Computed values

W2Mo (10-10) surface (P-3m1), t_film = 15.4 Å / PBEsol / E_vac − E_F: 4.4 eV
RuNiSi4 (11-20) surface (R-3m), t_film = 3.9 Å / PBEsol / E_vac − E_F: 4.7 eV
W, (110) film, about 11 Å thick, with Nb for the outermost W / PBEsol / E_vac − E_F: 4.7 eV
MnPt3, (111) film, about 9 Å thick / PBEsol / E_vac − E_F: 5.3 eV
CoNiSnSi (110) surface (P4mm), t_film = 4.5 Å / PBEsol / E_vac − E_F: 4.6 eV
B2 ScRu (Pm-3m), (110) surface, 6.8 Å film / PBEsol / E_vac − E_F: 3.9 eV
hafnium phosphide (HfP) (Fm-3m), (001) surface plane, t_film = 10.5 Å / PBEsol / E_vac − E_F: 3.8 eV
FeCoNi (11-20) surface (P3m1), t_film = 6.3 Å / PBE / E_vac − E_F: 4.3 eV
4H-niobium diselenide (P-6m2), atomically thin sheet, 2 monolayers / PBE+D3(BJ) / E_vac − E_F: 5.6 eV; vs experimental value: NbSe2 (P63/mmc): work function 5.9 eV
B2 HfCo (110) surface, t_film = 6.7 Å / PW91 / E_vac − E_F: 3.7 eV
MoTe2, neutral Mo-on-Te antisite (site 1 of 2) in a sheet, 36-atom cell / LDA (remark: doubtful) / E_vac − E_F: 4.6 eV
WNi (110) surface (P4/mmm), t_film = 5.6 Å / PBEsol / E_vac − E_F: 4.5 eV